DFT results

* YTaO4 (space group P-4m2), at 4.5 GPa: PET-OMat-S (machine-learned potential) atomic volume 11.4 Å^3/atom; vs experiment: YTaO4 (P2/c) at ambient pressure: volume = 12.25 Å³/atom (diffraction)
* orthorhombic CrSe4V (space group Imma): MACE-MPA-0 (machine-learned potential) bulk modulus K 36 GPa
* cubic AsCd (space group F-43m): LAK (remark: doubtful: it includes the strain energy of another functional's geometry) formation energy from the elements 0.14 eV per atom
* hexagonal NNaSn (space group P63mc), uniaxial strain ε = -3% along [0001]: PET-MAD-S 1.6 (machine-learned potential) atomic volume 17.2 Å^3/atom; vs experiment: unstrained NNaSn (P63mc): volume = 17.44 Å³/atom (220 K, diffraction)
* CoPd (space group P4/mmm): DFT-r2SCAN electronic DOS in a window of about ±0.2 eV centered on the Fermi energy 0.778 states/eV per atom, mean Fermi velocity ⟨v_F⟩ 4.396 10⁵ m/s, spin polarisation of the electronic states near the Fermi level -67.38 %, maximum site-projected spin moment 2.117 μB; vs experiment: CoPd (phase not stated): ordered moment = 2 μB (for Co, neutron diffraction)
* rhombohedral Al3AsGa2P4 (space group R3m): DFT-PBEsol (remark: without LO-TO splitting) highest Γ-point phonon frequency 463 cm^-1
* PbSnSSe (space group Pmm2), -1.5% uniaxial strain along [001]: DFT (LDA) elastic strain energy 0.858 meV per atom, tension-positive uniaxial stress -0.745 GPa
* SnO2 (space group P6222): WC CBM effective mass 0.34 m₀; vs experiment: SnO2 (P42/mnm): electron mass = 0.3 m_e (density-of-states)
* Ru2AsSi (space group Fm-3m): DFT-r2SCAN (remark: doubtful) electronic DOS in a window of about ±0.2 eV centered on the Fermi energy 0.562 states/eV per atom, mean Fermi velocity ⟨v_F⟩ 5.022 10⁵ m/s
* monoclinic AgMoP2Se6 (space group C2): rev-vdW-DF2 magnetic moment 0.30 μB per atom
* hexagonal FeHf9Re3Sb (space group P63/mmc): DFT-PBE atomic volume 20.2 Å^3/atom
* tetragonal CoFeMn2 (space group P4/mmm), uniaxial strain ε = -2% along [001]: MACE-MPA-0 (machine-learned potential) elastic strain energy 2.225 meV per atom, tension-positive uniaxial stress -3.156 GPa